Computed values

When monoclinic SrFe2O4 (P21/c) is calculated with r2SCAN, the volume is 14 Å³/atom. In experiments on SrFe2O4 (P21/c), the volume is 14.32 Å³/atom (diffraction).

We ran r2SCAN+rVV10 on tetragonal Hf2Bi (I4/mmm) and found that its density is 13.63 g/cm³, its energy above competing phases is 76 meV/atom, its cohesive energy is 5.50 eV/atom and its states at Fermi level is 0.80 per eV per atom.

When KNaAl4Ge2As2 (P-3m1) (temperature: 300) is calculated with Boltzmann equation in PET-MAD, on a structure that the potential relaxed and DFT didn't, the mean lattice thermal conductivity at 300 K by the Boltzmann equation in a learned potential is 5.29 W/(m K), the lattice thermal conductivity in its best direction at 300 K by the Boltzmann equation in a learned potential is 7.09 W/(m K), the lattice thermal conductivity in its worst direction at 300 K by the Boltzmann equation in a learned potential is 1.68 W/(m K), the ratio of the best direction's lattice thermal conductivity to the worst's at 300 K by the Boltzmann equation in a learned potential is 4.21, the mean lattice thermal conductivity with one isotope of each element at 300 K by the Boltzmann equation in a learned potential is 5.37 W/(m K) and the mean width of the phonons, as a share of their frequency, at 300 K by the Boltzmann equation in a learned potential is 1.58 %.

We ran r2SCAN on rhombohedral Hf2CO (R-3m) and found that its volume is 12 Å³/atom.

We ran r2SCAN on monoclinic Ta2Ni4Pt (C2/m) and found that its bulk modulus is 244 GPa.

We ran PBEsol on the (110) surface of Ti2Pt2AlSb (I-42d) and found that its surface energy is 1.9 J/m2.

When rhombohedral GaGe8As (R3m) (temperature: 300) is calculated with HSE06, the lattice thermal conductivity along c at 300 K by the Boltzmann equation in HSE06 is 37.08 W/(m K).

We ran Boltzmann equation in r2SCAN on triclinic K3NaLi2P18 (P1) (temperature: 300) and found that its mean width of the phonons, as a share of their frequency, at 300 K by the Boltzmann equation in r2SCAN is 8.46 %.

When rhombohedral PbPoS3 (R3c) is calculated with r2SCAN with spin-orbit coupling, the spin splitting at the conduction edge in r2SCAN is 86 meV, the linear coefficient of the conduction edge's spin splitting in r2SCAN is 1.06 eV Å, the share of Rashba's pattern in the conduction edge's spins in r2SCAN is 100 %, the share of the conduction edge's spins on one axis in r2SCAN is 50 %, the overall share of the conduction edge's spins on one axis in r2SCAN is 50 % and the valley splitting of the valence edge in r2SCAN is 0.000 meV.

When tetragonal Ba4PtP2 (I-42d) is calculated with r2SCAN+rVV10, the shear modulus is 20 GPa and the Young's modulus is 51 GPa.

When hexagonal AlN (P63mc) (temperature: 300, grain: 20) is calculated with Boltzmann equation in PET-MAD, on a structure that the potential relaxed and DFT didn't, the mean lattice thermal conductivity in grains of 20 nm at 300 K by the Boltzmann equation in a learned potential is 35.97 W/(m K).

When MgBeF4 (Cmcm) is calculated with r2SCAN, the electronic permittivity is 1.92.

We ran LDA on monoclinic BaLaScZrO6 (C2/m) and found that its theoretical least direct gap is 3.50 eV and its theoretical band gap with spin-orbit coupling is 3.49 eV.

We ran r2SCAN+rVV10 on orthorhombic Ba4InO (Cmcm) and found that its density is 5.16 g/cm³, its energy above competing phases is 27 meV/atom, its cohesive energy is 3.57 eV/atom and its states at Fermi level is 0.20 per eV per atom.

When orthorhombic GaTeBr (Pmn21) is calculated with r2SCAN, the electron-phonon coupling λ with 0.05 electrons per atom in r2SCAN is 1.12, the logarithmic mean energy of the phonons that couple with 0.05 electrons per atom in r2SCAN is 7.6 meV, the superconducting temperature by anisotropic theory with 0.05 electrons per atom in r2SCAN is 7.7 K and the superconducting temperature with 0.05 electrons per atom in r2SCAN is 7.7 K.

When rhombohedral ScCr(BO3)2 (R-3) is calculated with HSE06, the theoretical least direct gap is 4.79 eV.